Within transition-state theory on optB88-vdW//r2SCAN+rVV10, the reaction Mo(CO)6 → Mo(CO)5* + CO at a full inhibitor layer of acetic acid (bound by AcOH + NH2* → C2H3O2* + NH3; 4.3 per nm²), less one molecule per cell, on NH2/NH-terminated amorphous Si3N4 (4.3 NH2/nm², 4.3 NH/nm²) (A = 1.16 nm², P = 10 Pa) (remark: not checked against measurements; its edge-sharing tetrahedra may be unusually reactive; one patch of a glass that a learned potential made; the slab has a lower form; with estimated vibrations) is found to have a common logarithm of the net per-site reaction rate in s⁻¹ at 150 °C, competition from other reactions ignored of -6.1, a common logarithm of the net per-site reaction rate in s⁻¹ at 250 °C, competition from other reactions ignored of -5.0 and a common logarithm of the net per-site reaction rate in s⁻¹ at 350 °C, competition from other reactions ignored of -4.3.
Within r2SCAN, silicon [Fd-3m] (uniaxial strain ⊥ (111), zero transverse strain) is found to have a dilatation at 18% applied strain in tension of 18.0 % and a dilatation at 21% applied strain in tension of 21.0 %.
the reaction Rh(CH2CHCH2)3* → Rh(CH2CHCH2)2* + CH2CHCH2* on Rh(111) was studied in r2SCAN+rVV10//rev-vdW-DF2 (remark: this method puts whole depositions too far uphill; the slab's lower magnetic state isn't used), where its ΔE_rxn (species adsorbed separately) equals -2.80 eV.
an adatom of Cl on free-standing pentagonal monolayer PdSe2 was studied in r2SCAN+rVV10 (remark: not checked against measurements), where its binding energy of the free neutral atom to the sheet (positive if bound) equals 1.59 eV.
tetragonal (P42/nmc) ZrO2 with Y on 6.25% of the cation sites and F on 3.12% of the anion sites (stress-free, one quasi-random Zr30Y2O62F2 cell) was studied in r2SCAN (remark: not checked against measurements), where its average ion-clamped dielectric constant ε_∞ equals 4.94.
a free-standing (101) film of 2 cation layers cut from tetragonal (P42/nmc) ZrO2 (indexed on a 3.6 × 3.6 × 5.2 Å cell, in-plane lattice relaxed, with areas as cut, bare) was studied in r2SCAN+rVV10 (remark: not checked against measurements; the film left that phase as it relaxed, and what it became depends on the search; the k-mesh can miss a band edge), where its mean IE of the two faces equals 7.77 eV, its electron affinity χ (two-surface average) equals 3.19 eV and its theoretical electronic band gap (counting any surface states) equals 4.59 eV.
the H-doped Σ3(110) twist grain boundary in bcc molybdenum (1 solute atom per 0.84 nm²) was studied in PBEsol (remark: only its sign in r2SCAN was checked against measurements), where its change in ideal work of separation per segregant atom, Rice-Wang thermodynamic model, segregant at its most favourable site on either fracture surface (negative if embrittling) equals -0.76 eV.
Within scalar-relativistic r2SCAN, a free pair of neutral indium and iridium atoms (lowest-lying state found, classical elastic scattering, repulsive part of the interaction, vs. relative kinetic energy) (remark: not checked against measurements) is found to have a σ_MT(E = 100 eV) of 5.53 Å², a σ_MT(E = 300 eV) of 3.64 Å², a σ_MT(E = 1000 eV) of 2.10 Å² and a σ_MT(E = 3000 eV) of 1.19 Å².
Si-doped t-ZrO2 (P42/nmc, 6.25% Si on cation sites) (on a (001) polar-phase template at +2% epitaxial strain, in its own energetically favored orientation, one Zr30Si2O64 quasirandom configuration) was studied in r2SCAN+rVV10 (remark: the tetragonal cell is distorted, and is tetragonal only on average), where its density (ρ) equals 5.696 g/cm^3 and its effective infrared-active mode frequency equals 287 cm^-1.
Interstitial C in monoclinic HfO2 [P21/c] (net spin 1 μB at charge -3 and 0 μB at charge -4, in a metastable form at charge -4) was studied in HISS (remark: one charge is never the lowest (negative U); the same atoms are lower as another defect; such values missed their lab check), where its reorganisation energy λ for q = -3, starting at the q = -4 equilibrium geometry equals 1.68 eV, its Huang–Rhys factor S for relaxation in charge state -3 from the geometry of charge state -4 equals 83, its effective vibrational quantum ħΩ at charge -3 along the generalized coordinate Q between charge states -3 and -4 equals 17 meV, its reorganisation energy λ for q = -4, starting at the q = -3 equilibrium geometry equals 1.38 eV, its Huang–Rhys factor S for relaxation in charge state -4 from the geometry of charge state -3 equals 72 and its effective vibrational quantum ħΩ at charge -4 along the generalized coordinate Q between charge states -3 and -4 equals 16 meV.
substitutional defect Ni_Mo in an unsupported 2H-MoS2 sheet one monolayer thick was studied in dielectric-dependent range-separated hybrid r2SCAN (remark: such values missed their lab check), where its (-1/-2) defect level above the top of the valence band equals 2.90 eV, its (-1/-2) defect level below the bottom of the conduction band equals -0.15 eV and its defect level ε(-1/-2) with respect to the vacuum level equals -3.76 eV.
WP2 [Cmc21] (axes a < c < b) was studied in r2SCAN, where its lattice parameter along the a axis equals 3.183 Å, its b lattice parameter equals 11.173 Å and its c-axis length equals 4.990 Å. As measured, it has a = 3.165, b = 11.16, c = 4.973 Å (diffraction, on the paper's own axes).